We ran r²SCAN+rVV10 on the (21-1) surface of ZrW4O12 in P21/c and found that its workfunction is 4.85 eV. We ran r2SCAN meta-GGA on Ag2GeSeS2 in Cc and found that its shear elastic modulus is 14 GPa and its Young's modulus is 38 GPa. We ran GGA-PBEsol on Ag2Au3Zn3 in Immm and found that its density ρ is 13.29 g/cm³, its energy above the convex hull of competing phases is 18 meV atom⁻¹ and its Fermi-level density of states is 0.28 per eV per atom. When inverse spinel Mg2SnO4 in Imma is calculated with r2SCAN meta-GGA, the lattice contribution to the thermal conductivity along a at 300 K (Boltzmann transport, r2SCAN functional) is 21.60 W m-1 K-1, the b-axis lattice thermal conductivity at 300 K from the Boltzmann transport equation with r2SCAN is 29.16 W m-1 K-1, the κ_L along c at 300 K (r2SCAN-BTE) is 20.77 W m-1 K-1, the phonon mean free path at which the normalized cumulative κ_L reaches 0.5 (BTE with r2SCAN, T = 300 K) is 136.3 nm, the isotopically pure average lattice thermal conductivity at 300 K (r2SCAN, BTE) is 24.79 W m-1 K-1 and the 4ph scattering rate Γ_4ph normalised by the total rate for heat-carrying modes at 300 K (BTE with r2SCAN force constants) is 2.7 %. When Sr2BiScO6 in P21/c is calculated with phonons at Γ and the response to a field (r²SCAN+rVV10), the static dielectric constant ε_s (AMSET input) is 19.7 and the effective polar-mode energy E_po is 58 meV. When CaMg2N2 in P-3m1 is calculated with evGW0, the calculated band gap is 3.97 eV. Measurements on it find a band gap of 3.2 eV (trigonal P-3m1, powder, 300 K, diffuse reflectance). When Sr4TiN4 in P-1 is calculated with r²SCAN+rVV10, the calculated band gap is 1.38 eV. When MgSiAsP in I212121 is calculated with r²SCANh, the mean atomic volume is 22.0 A^3/atom. When V4SiC2 in Cmcm is calculated with r2SCAN meta-GGA, the magnetic moment per atom is 0.00 μB per atom. We ran r2SCAN meta-GGA on Gd2RhIr in Fm-3m and found that its calculated band gap is 0.00 eV. We ran r²SCAN+U on Sr3CuFe2O8 in Pmm2 and found that its shear elastic modulus is 72 GPa and its Young's modulus is 184 GPa. We ran r2SCAN meta-GGA on the (211) surface of In4GeSb2Te in I-42m and found that its E_surf is 0.51 J/m². When AgInW2O8 in P2/c is calculated with HSE06 hybrid DFT, the ε(0) is 13.8. We ran r²SCAN+rVV10 on Pd2Se3 in Pbcn and found that its charge-current spin polarization P_j (majority spin positive) is 0.00 %, its square root of the Fermi-surface average of v_F² is 3.98 10⁵ m/s, its minimum plasma frequency over all directions is 3.01 eV, its ρλ product is 19.8 10⁻¹⁶ Ω m², its resistivity times electron mean free path along the axis where the product is smallest is 17.4 10⁻¹⁶ Ω m² and its ρλ along the worst axis is 21.6 10⁻¹⁶ Ω m². We ran r2SCAN meta-GGA on Cu2ZnSiSe2S2 in C2 and found that its largest principal value of the r2SCAN BTE lattice thermal conductivity tensor at 300 K is 5.86 W m-1 K-1. When Mg6SiO8 in Fm-3m is calculated with r²SCAN, of the electrons alone, at long wavelengths, the birefringence is 0.000 and the refractive index (RI) is 1.695. We ran r²SCAN+U on V4O5F7 in P1 and found that its bulk modulus B is 34 GPa. When Ti4CN3 in I4/mmm is calculated with r2SCAN meta-GGA, the ΔE_f is -1.73 eV/atom. We ran r²SCAN+rVV10 on LiDyOSe in P4/nmm and found that its mean atomic volume is 16.7 A^3/atom. We ran HSE06 hybrid DFT on Zr3Ni3Sb4 in I-43d and found that its lattice thermal conductivity along the most conductive direction at 300 K from the Boltzmann transport equation with HSE06 is 4.46 W m-1 K-1. When Ca3SbN in Pm-3m is calculated with HSE06 hybrid DFT, the calculated smallest valence-to-conduction band separation at the same k-point is 1.10 eV, the calculated band gap with SOC is 0.97 eV, the density ρ is 3.73 g/cm³ and the energy above the convex hull of competing phases is -144 meV atom⁻¹. When RaVS3 in Cmc21 is calculated with r2SCAN meta-GGA, the calculated band gap is 0.68 eV. When the (110) surface of Li4Nb3TeO12 in P1 is calculated with r2SCAN meta-GGA (remark: perhaps lowered by a distortion), the E_surf is 0.64 J/m². We ran r²SCAN+U, with HSE06's ε∞ on Fe3PaO8 in Cmmm and found that its ε(0) is 25.4.